Fe4Ga3Ge [P4/mmm] | optB86b-vdW (remark: doubtful: it includes the strain energy of another functional's geometry) | energy of formation: -0.10 eV per atom
sulvanite NbCu3Te4 [P-43m] | r2SCAN | energy of formation: -0.37 eV per atom
tetragonal NaTaO3 [P4/mbm] | r2SCAN (remark: doubtful: it includes the strain energy of another functional's geometry) | energy of formation: -2.92 eV per atom [measured: NaTaO3 (orthorhombic perovskite, Pnma): formation enthalpy = -1378 kJ/mol (powder, 298 K, oxide melt solution calorimetry with thermochemical cycle)]
Zr3P4 [I-43d] | SCAN | energy of formation: -1.22 eV per atom
La2RhIn4Si2 [I4/mmm] | MACE-MPA-0 (machine-learned potential) | energy of formation: -0.50 eV per atom
AuBr3 [P21/c] | PBEsol+D3 (remark: doubtful: it includes the strain energy of another functional's geometry) | energy of formation: -0.32 eV per atom [measured: formation enthalpy = -54 kJ/mol (298 K)]
La2Ni4InSi3 [P-4m2] | r2SCAN | energy of formation: -0.67 eV per atom
MnFeHfGa2 [I-4m2] | LDA | energy of formation: -0.20 eV per atom
MgVO3 [Cmcm] | PBEsol | energy of formation: -2.59 eV per atom
MgHg3SeSTe2 [Cm] | BLYP (remark: doubtful: it includes the strain energy of another functional's geometry) | energy of formation: -0.47 eV per atom
MgZnGe [P63/mmc] | r2SCAN+SOC | energy of formation: -0.07 eV per atom
UCoGa5 [P4/mmm] | PBEsol | energy of formation: -0.33 eV per atom